Simulation summary

Q: What does PET-OMat-S (machine-learned potential) give for LaIn2BiTeS3 (space group Pm)?
A: The speed of sound (shear waves, polycrystal) is 1.566 km s⁻¹ and the θ_D^el is 165.8 K.

Q: What does PBEsol give for rhombohedral aluminum carbide (space group R-3m) (+5.4% shear deformation between [0001] and [11-20])?
A: The lowest Γ-point phonon frequency excluding acoustic modes (imaginary reported as negative) is 159.3 cm⁻¹, the ε_∞ (isotropic average) is 8.168 and the direction-averaged n(0) is 2.858.
In the lab, unstrained Al4C3 (R-3m) shows a refractive index of 2.7 (at 589 nm, single value).

Q: What does PBEsol give for Ga4GeO4 (space group I-4)?
A: The average electron effective mass is 0.13 mₑ.

Q: What does PBEsol on HSE06 bands with spin–orbit coupling give for wurtzite zinc oxide (space group P63mc) (+1.6% (11-20) biaxial strain)?
A: The electron mobility (directional average, 300 K) is 366.4 cm²/Vs, the μ_n (∥ strain plane, avg., 300 K) is 361.8 cm²/Vs and the 300 K electron mobility, perpendicular to the plane of strain is 375.6 cm²/Vs.
Experiment gives unstrained ZnO (adamantine, P63mc) an electron mobility of 200 cm²/(V s) (300 K, Hall mobility).

Q: What does GFN1-xTB (tight binding) give for AlB3N4 (space group P-43m) (ε_[110] = -0.5%, uniaxial)?
A: The cell volume per atom is 7.2 Å³ per atom.

Q: What does r2SCAN+D3(BJ) give for 1T-tin diselenide (at a pressure of 4 GPa)?
A: The lowest Γ-point phonon frequency excluding acoustic modes (imaginary reported as negative) is 140.6 cm⁻¹, the lattice thermal conductivity (κ_xx + κ_yy + κ_zz)/3 at room temperature is 7.932 W/m·K, the κ_L (⊥ c, 300 K) is 10.24 W/m·K and the isotropic average of the lattice thermal conductivity tensor at room temperature in the absence of isotopic disorder is 8.131 W/m·K.
Experimentally, SnSe2 (P-3m1) at ambient pressure has a thermal conductivity of 0.9 W/(m K) (single crystal, along c, 300 K, laser flash) and a thermal conductivity of 6.9 W/(m K) (single crystal, in the basal plane, 300 K, laser flash).

Q: What does HSE06 give for ordered In0.25Ga0.5Al0.25P (space group I-42m)?
A: The theoretical electronic band gap is 2.30 eV.

Task: estimate the HSE06 result for SrAgI3Br3 (space group P1).
Answer: D(E) averaged from about 0.4 eV below to about 0.4 eV above E_F 0.295 states/eV per atom

Q: What does LDA give for TaRu3Ge2 (space group P4/mmm) (under uniaxial strain of +1.6% in the [001] direction, other dimensions fixed)?
A: The D(E) averaged from about 0.2 eV below to about 0.2 eV above E_F is 0.606 states/eV per atom.

Q: What does PBEsol give for RbScCdF6 (space group P312)?
A: The formation energy from the elements is -3.12 eV per atom.

Q: What does RS-DDH give for HgGeCl6 (space group R-3)?
A: The theoretical electronic band gap is 2.72 eV.

Q: What does M08-HX give for Sc2S2Te (space group Immm) (+4.5% (100) biaxial strain)?
A: The theoretical electronic band gap is 3.71 eV.

Q: What does PBEsol give for CsIrSe2 (space group P-3m1) (in the unit cell of CsIrS2)?
A: The lowest Γ-point phonon frequency excluding acoustic modes (imaginary reported as negative) is 71.14 cm⁻¹.

Q: What does PET-MAD-S 1.6 (machine-learned potential) give for infinite-layer CaCuO2 (ε_[110] = -0.75%, uniaxial)?
A: The cell volume per atom is 11.6 Å³ per atom.

Q: What does r2SCAN give for ScSnTe (space group P4/nmm) (+1% (001) biaxial strain)?
A: The cell volume per atom is 25.6 Å³ per atom.

Task: estimate the PET-OMAD-S (machine-learned potential) result for YPtAu2 (space group P4/mmm).
Answer: bulk modulus K 143 GPa